- GdTaN2 (P63/mmc): r²SCAN average volume per atom 12.3 Å^3/atom
- YbMgAg (Pnma, orthorhombic): r²SCAN average volume per atom 23.9 Å^3/atom
- ordered CsI0.8Br0.2 (Amm2, orthorhombic): r²SCAN+rVV10 average volume per atom 46.6 Å^3/atom
- Ti3Pd3GeP2 (P-62m, hexagonal): r²SCAN average volume per atom 14.7 Å^3/atom
- SrGeTeO6 (P312): r²SCAN average volume per atom 13.5 Å^3/atom; vs expt.: volume 13.34 Å³/atom (diffraction)
- Tl7Fe2O2Cl8 (Immm, orthorhombic): r²SCAN average volume per atom 24.1 Å^3/atom
- NaTl3(SeO3)2 (P-3m1, trigonal): r²SCAN+rVV10 average volume per atom 18.2 Å^3/atom
- Ca2Pb (Pnma, orthorhombic): r²SCAN average volume per atom 32.6 Å^3/atom